With GGA-PBEsol, we obtain for YTaO4 (yttrium orthotantalate) in Pmn21 a G_VRH of 18.16 GPa, a VRH Young's modulus of 51.47 GPa, a VRH Poisson's ratio of 0.417, a polycrystalline P-wave velocity of 5.480 km s⁻¹ and a transverse elastic wave velocity in the polycrystal of 2.065 km s⁻¹. In the lab, YTaO4 (P2/c) shows a Young's modulus of 182 GPa (film, nanoindentation).